Computed values

r2SCAN run on tetragonal In2VCl5Br [I4mm] finished: mass per unit volume = 3.763 g/cm^3, ⟨dNN⟩ = 2.514 Å, unit-cell edge length a = 6.737 Å, unit-cell edge length c = 10.46 Å, average of the 12 shortest interatomic distances from the In site = 3.505 Å
rev-vdW-DF2 run on monoclinic HfPt2SSe5 [Cm] finished: E_form = -0.71 eV atom⁻¹
PBEsol run on orthorhombic TiNb6In [Amm2], at 6 GPa finished: calculated E_gap = 0.00 eV
r2SCAN run on hexagonal tantalum(IV) carbide [P-62m] finished: average volume per atom = 12.2 Å3/atom [measured: TaC (Fm-3m): volume 11.04 Å³/atom (diffraction)]
TASK run on trigonal InGeTe3 [P-31m], +1% biaxial strain in the (0001) plane finished: calculated E_gap = 1.16 eV
PBEsol run on L12 TiCo3, +1.6% uniaxial strain along [111] (remark: doubtful) finished: density of states within about 0.2 eV of the Fermi energy = 1.133 states/eV per atom, spin polarisation of the electronic states near the Fermi level = -72.33 %
r2SCAN run on Ag8Cu [C2/m] finished: density of states within about 0.2 eV of the Fermi energy = 0.234 states/eV per atom
HSE06 run on trigonal ordered In0.25Ga0.75P [P3m1] finished: calculated direct gap Eg,dir = 1.758 eV
SCAN run on rhombohedral Sc2InO [R-3m] finished: calculated E_gap = 0.00 eV
HSE06 run on tetragonal MnCuCo4Sn2 [P4/mmm], +0.75% biaxial strain in the (001) plane (remark: doubtful: it relaxed to a cell whose proportions differ from the given one's by over 8%) finished: average volume per atom = 14.9 Å3/atom
PBEsol run on trigonal In3AlGa2As3Sb3 [P31m] finished: K0 = 54 GPa
MACE-MPA-0 (machine-learned potential) run on rhombohedral lead metastannate [R-3] (remark: doubtful: it relaxed to a cell whose proportions differ from the given one's by over 8%) finished: K0 = 29 GPa
GW (G0W0@r2SCAN) run on rhombohedral Al2Ga2BP5 [R3m], R3m order with 29% unlike pairs finished: calculated E_gap = 1.70 eV
HSEsol run on HfTiZr2Ta4Ge4 [P4mm], +2% uniaxial strain along [100] finished: density of states within about 0.4 eV of the Fermi energy = 0.362 states/eV per atom
r2SCAN run on tetragonal Sn2CdBi2 [I4/mmm] finished: mass per unit volume = 8.428 g/cm^3, ⟨dNN⟩ = 3.118 Å, unit-cell edge length a = 4.158 Å, unit-cell edge length c = 17.50 Å, average of the 8 shortest interatomic distances from the Cd site = 3.343 Å
SCAN run on hexagonal Ga2AlB3N6 [P-62m] (remark: doubtful: the result may owe much to the strain of another method's geometry) finished: conduction-band effective mass = 0.85 m0
SCAN+rVV10 run on Li2SnGeS4 [Cm] finished: calculated direct gap Eg,dir = 2.258 eV
HSE06 run on tetragonal Ba4Zr3S10 [I4/mmm] finished: calculated direct gap Eg,dir = 1.569 eV
r2SCAN run on tetragonal ScAgGe2 [P4/nmm] finished: K0 = 91 GPa
HSE06 run on monoclinic ordered MnSi0.5Ge0.5 [P21], +1.6% biaxial strain in the (001) plane, other dimensions held finished: calculated E_gap = 0.00 eV
r2SCAN run on Ga3Al2P4As [R3m], +1.5% biaxial strain in the (0001) plane finished: average volume per atom = 21.3 Å3/atom
PBEsol run on tetragonal RbNaPo [P4/nmm] finished: k (193 nm) = 1.369
PBEsol run on monoclinic ordered Ge0.5Sn2.5C [Pm] (remark: doubtful: the k-mesh, or the interpolation on it, may be too coarse) finished: density of states within about 0.2 eV of the Fermi energy = 0.441 states/eV per atom
r2SCAN run on monoclinic CoIrPt4Al8 [C2/m], -2.4% biaxial strain in the (010) plane finished: maximum distance from Co to its first-shell neighbors = 2.937 Å, ε⊥ (normal to the (010) plane) = 1.790 %